Calculations on MgCdZnO3 in P-3m1 with DFT-r2SCAN yield a formation energy from the elements of -1.88 eV per atom.

With DFT-HSE06, we obtain for MgLa2TiO6 in C2/m a formation energy from the elements of -3.45 eV per atom.

With DFT-r2SCAN, we obtain for Au2ScSn in I4/mmm a formation energy from the elements of -0.58 eV per atom.

Calculations on MoNi3 in Pm-3n with rSCAN yield a formation energy from the elements of -0.01 eV per atom.

Calculations on MgLa2GeO6 in R-3 with DFT-PBEsol yield a formation energy from the elements of -2.93 eV per atom.

Calculations on Cd2BiSbO6 in R-3 with DFT-r2SCAN yield a formation energy from the elements of -1.38 eV per atom.

With DFT (LDA), we obtain for Ga2SSe2 in Cm (remark: doubtful: it includes the strain energy of another functional's geometry) a formation energy from the elements of -0.60 eV per atom.

With DFT (LDA), we obtain for CuNiSn4 in R-3m (remark: doubtful: it includes the strain energy of another functional's geometry) a formation energy from the elements of -0.11 eV per atom.

With r²SCAN+SOC, we obtain for BaGa6Sr5 in Cm a formation energy from the elements of -0.48 eV per atom.

Calculations on AlCdN3Si in P2_1 with DFT-HSE06 yield a formation energy from the elements of -0.91 eV per atom.

With PBEsol+D3(BJ), we obtain for RbICl2 in P63/mmc a formation energy from the elements of -1.32 eV per atom. Experimentally, RbICl2 (Pnma) has a formation enthalpy of -491.3 kJ/mol (powder, reaction calorimetry with aqueous silver nitrate).

Calculations on ordered Cs0.5Rb1.5Te in P-4m2 with DFT-r2SCAN yield a formation energy from the elements of -1.21 eV per atom.

Calculations on Ba2GeI6 in R-3m with HSE06+D3(BJ) yield a formation energy from the elements of -1.68 eV per atom.

With WC, we obtain for AgGePSe in R3m (remark: doubtful: it includes the strain energy of another functional's geometry) a formation energy from the elements of -0.01 eV per atom.

Calculations on V6ZnSb in Pm-3 with DFT-r2SCAN yield a formation energy from the elements of -0.09 eV per atom.

With r²SCAN+SOC, we obtain for Rb6SSeTe2 in P3 a formation energy from the elements of -1.18 eV per atom.

With r²SCAN+rVV10, we obtain for ordered Mo0.25W0.75Te2 in P-6m2 a formation energy from the elements of -0.11 eV per atom.

With DFT-PBEsol, we obtain for Cd3Pt in C2/m a formation energy from the elements of -0.15 eV per atom.

With vdW-DF-C09, we obtain for CsHgNaS2 in I-4m2 a formation energy from the elements of -1.09 eV per atom.

With DFT-HSE06, we obtain for B2CSe in I-42d a formation energy from the elements of 0.03 eV per atom.

With DFT-r2SCAN, we obtain for AgGe3Sr in I4mm a formation energy from the elements of -0.28 eV per atom.

With DFT (LDA), we obtain for RhV in Pmma a formation energy from the elements of -0.34 eV per atom.

With DFT-HSE06, we obtain for Ag2GaO4 in I41/a a formation energy from the elements of -0.32 eV per atom.

With PET-MAD-S 1.6 (machine-learned potential), we obtain for AlGaIn2Te4 in C2 a formation energy from the elements of -0.38 eV per atom.

Calculations on ZrAsSe in Immm with r²SCAN+SOC yield a formation energy from the elements of -1.29 eV per atom.

Calculations on Br2Cl2Cs2I2S in Fmmm with DFT-PBEsol yield a formation energy from the elements of -1.04 eV per atom.

With MS2, we obtain for Ir4Nb in I4/m (remark: doubtful: it includes the strain energy of another functional's geometry) a formation energy from the elements of -0.35 eV per atom.

With DFT-PBEsol, we obtain for AlLa2LuS6 in R3 a formation energy from the elements of -1.85 eV per atom.

With WC, we obtain for C2TaTi2 in C2/c (remark: doubtful: it includes the strain energy of another functional's geometry) a formation energy from the elements of -0.78 eV per atom.

With DFT-HSE06, we obtain for TaRuIrRh in Pmmm (remark: doubtful: it includes the strain energy of another functional's geometry) a formation energy from the elements of -0.68 eV per atom.

With DFT-r2SCAN, we obtain for HgMg2S5Zn2 in R3m a formation energy from the elements of -1.08 eV per atom.

With optB88-vdW, we obtain for CuAlSe2 in P42/m a formation energy from the elements of -0.58 eV per atom.